Computed values

We ran SevenNet-l3i5 (machine-learned potential) on Ca3BN3 (P4/mmm) (-1.2% biaxial strain in the (001) plane) (remark: without LO-TO splitting) and found that its highest zone-center phonon is 1731 cm-1.

When hcp yttrium is calculated with DFT-PBEsol (remark: without LO-TO splitting), the highest zone-center phonon is 157 cm-1.

We ran PET-OMAD-S (machine-learned potential) on B2 ScCu and found that its volume is 17 Å³/atom. When it is measured, the volume is 17.26 Å³/atom (diffraction).

When tetragonal TiAgGa<sub>2</sub> intermetallic (P4/mmm) is calculated with PET-OMAD-S (machine-learned potential) (remark: without LO-TO splitting), the highest zone-center phonon is 242 cm-1.

We ran DFT-r2SCAN on hexagonal LaCu<sub>2</sub> intermetallic (P6/mmm) and found that its volume is 21 Å³/atom. As measured, LaCu2 (P6/mmm) has a volume of 20.76 Å³/atom (diffraction).

We ran DFT-PBE on HAlO2 (Pmn21) (-1.5% biaxial strain in the (001) plane) and found that its electron effective mass is 0.39 m_e.

We ran PBE0@PBE on A-type lanthanum oxide (pressure: 5 GPa) and found that its theoretical smallest direct gap is 6.519 eV. Experimentally, La2O3 (C-form, Ia-3) has an optical gap of 5.6 eV (film, onset of strong absorption, UV absorption edge).

We ran MACE-MPA-0 (machine-learned potential) on hexagonal ordered Zr<sub>0.5</sub>Ti<sub>0.5</sub>N (P-6m2) and found that its volume is 11 Å³/atom.

When cubic hafnium platinum silicide (HfPtSi) (F-43m) is calculated with DFT-PBEsol, the lowest optical phonon at the zone centre (negative if imaginary) is 184.6 cm⁻¹, the mean lattice thermal conductivity at 300 K is 27.44 W/(m K) and the mean lattice thermal conductivity at 300 K with a single isotope of each element is 28.25 W/(m K).

When tetragonal ordered Ga<sub>0.25</sub>Al<sub>0.75</sub>N (I-42m) ((100) in-plane biaxial strain of -3%) is calculated with DFT-PBE (remark: doubtful), the hole mass (harmonic mean over directions) is 0.631 m_e.

When B2 rhodium aluminide (Pm-3m) is calculated with DFT-PBEsol, the resistivity at 300 K is 4 μΩ cm.

When cubic MgCNi<sub>3</sub> (Pm-3m) is calculated with DFT-PBEsol (remark: without LO-TO splitting), the highest zone-center phonon is 599 cm-1.

We ran DFT-PBEsol on hexagonal potassium tin antimonide (KSnSb) (P6<sub>3</sub>mc) and found that its theoretical band gap is 0.3 eV. Experimentally, it has an optical gap of 0.54 eV (from a Tauc plot for an indirect gap, at an unstated temperature, by diffuse reflectance).

When In (I4/mmm) is calculated with DFT-PBEsol (remark: doubtful: the k-mesh, or the interpolation on it, may be too coarse), the lattice constant a is 3.441 Å, the lattice constant c is 4.318 Å, the mean distance to the nearest neighbour is 3.253 Å, the shortest distance from In to its first shell of neighbours is 3.253 Å and the longest distance from In to its first shell of neighbours is 3.441 Å. Experimentally, In (I4/mmm) has a = 3.25, c = 4.95 Å (A6, body-centred tetragonal cell).

When hexagonal close-packed lutetium is calculated with DFT-PBEsol, the elastic Debye temperature is 199.9 K. Experiment gives it a Debye temperature of 183 K (compiled low-temperature limit).

We ran MACE-MPA-0 (machine-learned potential) on tetragonal WTaCuAl<sub>5</sub> intermetallic (P4/mmm) and found that its elastic constant C44 is 108.0 GPa, its Poisson's ratio (Hill average) is 0.309, its longitudinal speed of sound in a polycrystal is 5.795 km/s, its transverse speed of sound in a polycrystal is 3.047 km/s and its elastic Debye temperature is 413.6 K.